In experiments on SnZnP2 (chalcopyrite, I-42d), the density is 4.527 g/cm³ (X-ray). Calculations on SnZnP₂ (space group #115) with r2SCAN meta-GGA yield a lattice constant a of 4.002 Å, a lattice constant c of 5.632 Å, a density of 4.529 g/cm³ and a mean distance to the nearest neighbour of 2.412 Å.

Calculations on ZnRu₂W (space group #225) with r2SCAN meta-GGA yield a lattice constant a of 6.077 Å, a density of 13.36 g/cm³, a mean distance to the nearest neighbour of 2.632 Å, a shortest distance from W to its first shell of neighbours of 2.632 Å and a longest distance from W to its first shell of neighbours of 2.632 Å.

With r2SCAN meta-GGA, we obtain for ordered Mg₀.₅Zn₀.₅S (space group #160) a lattice constant a of 3.900 Å, a lattice constant c of 19.17 Å, a density of 3.034 g/cm³, a mean distance to the nearest neighbour of 2.361 Å and a shortest distance from Zn to another atom of 2.332 Å.

With DFT (PBEsol), we obtain for Al₂InPAs₂ (space group #44) (at 4 GPa) a lattice constant a of 3.997 Å, a lattice constant b of 11.93 Å, a lattice constant c of 5.639 Å, a density of 4.317 g/cm³, a mean distance to the nearest neighbour of 2.383 Å and a shortest distance from In to its first shell of neighbours of 2.500 Å.

Experimentally, BaO (rock salt, Fm-3m) has a density of 6.001 g/cm³ (296 K, X-ray density). Calculations on NiAs-type BaO (space group P63/mmc) with r2SCAN meta-GGA yield a lattice constant a of 3.786 Å, a lattice constant c of 6.615 Å, a density of 6.202 g/cm³, a mean distance to the nearest neighbour of 2.741 Å and a mean distance from Ba to its 6 nearest neighbours of 2.741 Å.

With HSE06+D3, we obtain for CdPb₂I₆ (space group #162) (at 6 GPa) a lattice constant a of 7.271 Å, a lattice constant c of 6.512 Å, a density of 7.175 g/cm³, a mean distance to the nearest neighbour of 2.986 Å, a shortest distance from I to its first shell of neighbours of 2.955 Å and a longest distance from I to its first shell of neighbours of 3.098 Å.

With r2SCAN meta-GGA, we obtain for GeSi₂ (space group #164) (-0.5% biaxial strain in the (0001) plane) a lattice constant a of 3.876 Å, a lattice constant c of 9.552 Å, a density of 3.442 g/cm³, a mean distance to the nearest neighbour of 2.363 Å, a shortest distance from Si to its first shell of neighbours of 2.342 Å and a longest distance from Si to its first shell of neighbours of 2.404 Å.

With HSE06 hybrid DFT, we obtain for CdMgGe₂As₄ (space group #82) (at 3 GPa) a lattice constant a of 5.896 Å, a lattice constant c of 11.00 Å, a density of 5.051 g/cm³, a mean distance to the nearest neighbour of 2.454 Å, a shortest distance from As to its first shell of neighbours of 2.408 Å and a longest distance from As to its first shell of neighbours of 2.616 Å.

With r2SCAN meta-GGA, we obtain for Au₄Si (space group #121) (-4.5% uniaxial strain along [110]) a lattice constant a of 5.659 Å, a lattice constant c of 5.592 Å, a density of 15.17 g/cm³, a mean distance to the nearest neighbour of 2.489 Å, a shortest distance from Si to its first shell of neighbours of 2.478 Å and a longest distance from Si to its first shell of neighbours of 2.600 Å.

Calculations on SnTi₂Sr₃O₉ (space group #164) with r2SCAN meta-GGA yield a lattice constant a of 5.596 Å, a lattice constant c of 6.862 Å, a density of 5.544 g/cm³ and a mean distance to the nearest neighbour of 2.119 Å.

Calculations on AgLiZr₄ (space group #123) with r2SCAN meta-GGA yield a lattice constant a of 3.238 Å, a lattice constant c of 12.28 Å, a density of 6.186 g/cm³, a mean distance to the nearest neighbour of 3.060 Å and a mean distance from Li to its 8 nearest neighbours of 3.090 Å.

With r2SCAN meta-GGA, we obtain for Rb2KTeH (space group P4/mmm) a lattice constant a of 5.565 Å, a lattice constant c of 5.450 Å, a density of 3.331 g/cm³, a mean distance to the nearest neighbour of 2.982 Å and a mean distance from K to its 2 nearest neighbours of 2.725 Å.

Calculations on WRh2Al (space group P4/mmm) with r2SCAN meta-GGA yield a lattice constant a of 2.822 Å, a lattice constant c of 6.976 Å, a density of 12.45 g/cm³ and a mean distance to the nearest neighbour of 2.607 Å.

In the lab, Ag3PO4 (cubic, P-43n) shows a density of 6.37 g/cm³ (298 K). Calculations on Ag₃PO₄ (space group #161) with r2SCAN meta-GGA yield a lattice constant a of 8.510 Å, a lattice constant c of 10.46 Å, a density of 6.359 g/cm³ and a mean distance to the nearest neighbour of 1.810 Å.

Calculations on TaPt2 (space group I4/mmm) with r2SCAN meta-GGA yield a lattice constant a of 3.390 Å, a lattice constant c of 8.434 Å, a density of 19.57 g/cm³ and a mean distance to the nearest neighbour of 2.740 Å.

In experiments on CuPN2 (I-42d), a = 4.503, c = 7.616 Å (powder X-ray diffraction). Calculations on CuPN2 (space group I-42d) with r2SCAN meta-GGA yield a lattice constant a of 4.461 Å, a lattice constant c of 7.692 Å, a density of 5.318 g/cm³, a mean distance to the nearest neighbour of 1.760 Å, a shortest distance from Cu to its first shell of neighbours of 2.095 Å and a longest distance from Cu to its first shell of neighbours of 2.095 Å.